[WC] IrPdSi2 (Pmn21, orthorhombic) (remark: doubtful: it includes the strain energy of another functional's geometry): formation enthalpy = -0.68 eV per atom
[DFT (PBE)] CuNiRh4S8 (F-43m): formation enthalpy = -0.46 eV per atom
[vdW-DF-cx] body-centered cubic Cd: density of states N(E) averaged over approximately EF ± 0.2 eV = 0.397 states/eV per atom
[AM05] hexagonal GaN: volume per atom = 11.5 Å3/atom; vs measured: volume 11.52 Å³/atom (diffraction)
[PBE+D3(BJ)] GaInSSe (P-6m2, hexagonal): electron effective mass = 0.12 m_e
[DFT (PBE)] rutile O2Sn (P42/mnm, tetragonal), pressure: 5 GPa: incompressibility = 198 GPa; vs measured: O2Sn (P42/mnm) at ambient pressure: bulk modulus 205 GPa
[DFT (PBE)] CMo (F-43m, cubic): density of states N(E) averaged over approximately EF ± 0.2 eV = 0.597 states/eV per atom
[PET-MAD-S 1.6 (machine-learned potential)] BeCTeTi (I212121, orthorhombic) (remark: doubtful: it relaxed to a cell whose proportions differ from the given one's by over 8%): formation enthalpy = -0.07 eV per atom